Simulation summary

Compound; Symmetry; Theory; Remark; Maximum zone-center phonon frequency (no LO-TO splitting) [1/cm]; experiment
RbNaHfO3 (rubidium sodium hafnium oxide); Cmcm, #63; r2SCAN; without LO-TO splitting; 725; -
CsBa2Br4Cl; I4/mcm, #140; r2SCAN+rVV10; without LO-TO splitting; 154; -
brannerite-type CdV2O6; -; r2SCAN+rVV10; without LO-TO splitting; 913; -
AuPO3; C2221, #20; r2SCAN+rVV10; without LO-TO splitting; 1192; -
TlAgCdSe2 (thallium silver cadmium selenide); I-4m2, #119; r2SCAN+rVV10; without LO-TO splitting; 167; -
ErSc3O6 (erbium scandium oxide); Ibca, #73; r2SCAN; without LO-TO splitting; 661; -
Rb2SiSb2; Ibam, #72; r2SCAN+rVV10; without LO-TO splitting; 364; -
Na2HfF6; P42/mnm; r2SCAN; without LO-TO splitting; 596; -
double perovskite La2MgZrO6; -; PBEsol; without LO-TO splitting; 739; -
Cs2CdPb4 intermetallic; Imm2, #44; r2SCAN+rVV10; without LO-TO splitting; 145; -
LaPS; Pnma; r2SCAN; without LO-TO splitting; 443; -
BaThF6; Pm-3; r2SCAN; without LO-TO splitting; 541; -
NaAlI4 (sodium aluminum iodide); I-4, #82; r2SCAN+rVV10; without LO-TO splitting; 337; -
defect chalcopyrite HgAl2S4; -; r2SCAN; without LO-TO splitting; 453; -
Li2HfF6 (lithium hafnium fluoride); P-31m, #162; r2SCAN; without LO-TO splitting; 591; -
α-cristobalite GeO2; P41212; r2SCAN; without LO-TO splitting; 947; GeO2 (rutile-type, P42/mnm): highest zone-centre phonon 873 cm⁻¹ (300 K, micro-Raman spectroscopy)